First-principles data

Q: What does rev-vdW-DF2 give for FeCo₃ (space group Pmm2) ((001)-plane biaxial strain: -1%)?
A: The mean atomic volume is 11 Å^3/atom.

Q: What does PBEsol give for scrutinyite (lead dioxide) ((100)-plane biaxial strain: +1%)?
A: The mean atomic volume is 14 Å^3/atom.
As measured, unstrained PbO2 (Pbcn) has a volume of 13.49 Å³/atom (diffraction).

Q: What does PET-OMat-S (machine-learned potential) give for AlGaO₃ (space group R3c)?
A: The mean atomic volume is 9 Å^3/atom.

Task: estimate the r²SCAN+SOC result for wurtzite InSb (space group P63mc) (started as Cmc21).
Answer: mean atomic volume 35 Å^3/atom
Measurements on InSb (F-43m) find a volume of 33.98 Å³/atom (diffraction).

Task: estimate the LDA result for wurtzite zinc telluride (space group P6₃mc).
Answer: mean atomic volume 27 Å^3/atom
When ZnTe (P63mc) is measured, the volume is 27.59 Å³/atom (diffraction).

Q: What does optB88-vdW give for ordered NbS₀.₅SeTe₀.₅ (space group P3m1) ((0001)-plane biaxial strain: +1%)?
A: The mean atomic volume is 24 Å^3/atom.

Task: estimate the r2SCAN result for mercury sulfide (space group P6₃mc).
Answer: mean atomic volume 26 Å^3/atom
Experimentally, HgS (F-43m) has a volume of 25.05 Å³/atom (diffraction).

Task: estimate the rigid-ion Morse (force field) result for Zn₂Sc₃AlO₈ (space group R3̄m) ((0001)-plane biaxial strain: +2%).
Answer: mean atomic volume 12 Å^3/atom